With r2SCAN meta-GGA, we obtain for a neutral titanium-on-aluminum antisite (next to 5 Al, 8 Co and 1 Ti) in TiCo$_5$Al$_4$ (space group No. 123) (40 atoms per supercell) (remark: doubtful) a spin polarisation near the Fermi level of 44.07 %. Measurements on Fe2B (I4/mcm) find an ordered moment of 1.9 μB (tetragonal CuAl2-type, for Fe). Calculations on tetragonal Fe$_2$B (space group No. 140) with DFT (PBEsol) yield a density of states within about 0.4 eV of the Fermi level of 0.875 states/eV per atom, a spin polarisation near the Fermi level of -4.74 % and a largest spin moment on one atom of 1.693 μB. With r2SCAN+SOC, we obtain for Pt$_2$Ni$_5$Al$_7$ (space group No. 10) a calculated band gap of 0.00 eV. Calculations on a neutral O interstitial in FrHO (space group Cmc21) (36-atom cell) with HSE06 hybrid DFT yield a calculated gap between filled and empty levels of 2.252 eV, a net spin moment of the cell of 2 μB and a largest spin moment on one atom of 1.116 μB. With r2SCAN+rVV10, we obtain for an iron atom occupying a cobalt lattice site in Co$_2$CuSi$_2$ (space group No. 127) (1 in every 12 substituted) a substitution energy of 0.57 eV. With HSE06 hybrid DFT, we obtain for P substituting for C (next to 3 Si and 1 W) in WSi5C6 (space group P2) (1 in 12) a substitution energy of 0.72 eV. Calculations on CuAuSn (space group No. 216) with r2SCAN meta-GGA yield a formation energy of -0.02 eV/atom. Calculations on VCrIr$_6$ (space group No. 187) with r2SCAN meta-GGA yield a density of states within about 0.4 eV of the Fermi level of 0.621 states/eV per atom. Calculations on a sheet of BiSe2 (space group C2/m) (2 layers) with rVV10 yield an ionization potential of 5.01 eV. Calculations on Ga2BiSbO8 (space group Cmmm) with r2SCAN meta-GGA yield a formation energy of -1.57 eV/atom. Calculations on a palladium atom occupying an aluminum lattice site (site 3 of 3) in WAl$_5$ (space group No. 182) (1 in every 30 substituted) with HSE12s (remark: doubtful: the average over energy may be far from the value at the Fermi level itself, and can even change the other way) yield a density of states within about 0.4 eV of the Fermi level of 0.173 states/eV per atom. With r2SCAN meta-GGA, we obtain for an isolated sheet of Hf$_2$TiSe$_4$Te$_2$ (remark: doubtful) a density of states within about 0.4 eV of the Fermi level of 0.253 states/eV per atom.